Computed values

compound; space group; case; observed; theory; remark; result
LiNiIrO4; P1; -; -; r2SCAN; -; maximum local spin moment 1.670 Bohr magnetons
NiBrI; -; isolated sheet, cell parameters taken from NiClI; -; HSE06; -; maximum local spin moment 1.493 Bohr magnetons
CuWK2F6; No. 225; -; -; PBE; -; maximum local spin moment 0.000 Bohr magnetons
RuTiSr2O6; No. 123; +3.6% equibiaxial strain in (100); -; HSEsol; -; maximum local spin moment 0.847 Bohr magnetons
barium hypomanganate (Ba3Mn2O8); No. 166; -; -; SCAN; -; maximum local spin moment 1.605 Bohr magnetons
FeAlO3; No. 161; -; -; r2SCAN; not the ground state; maximum local spin moment 4.134 Bohr magnetons
MnNiCl2I2; Cm; +1.6% uniaxial strain along [001]; -; LDA; -; "maximum local spin moment 4.363 Bohr magnetons; energy difference ΔE with respect to the unstrained lattice 1.110 meV atom⁻¹; uniaxial tensile stress (negative in compression) 0.963 GPa"
lithium ferrophosphate (LiFePO4); No. 62; under uniaxial strain of +1.5% in the [100] direction, other dimensions fixed; unstrained LiFePO4 (olivine, Pnma): ordered moment = 3.8 μB (for Fe, neutron diffraction); PBEsol; not the ground state; "maximum local spin moment 3.587 Bohr magnetons; energy difference ΔE with respect to the unstrained lattice 0.718 meV atom⁻¹; uniaxial tensile stress (negative in compression) 2.083 GPa"
Mn6ScGe6; No. 191; -; ordered moment = 2.12 μB (for Mn, 1.5 K, neutron powder diffraction); PBE; -; maximum local spin moment 2.110 Bohr magnetons
Al2Mn2BaO6; No. 121; -; -; PBE+U; -; maximum local spin moment 4.590 Bohr magnetons
MoRb2Cl6; No. 225; -; -; HSE06; -; maximum local spin moment 1.460 Bohr magnetons
NaCoCrO4; Pmmn; -; -; r2SCAN; -; maximum local spin moment 2.310 Bohr magnetons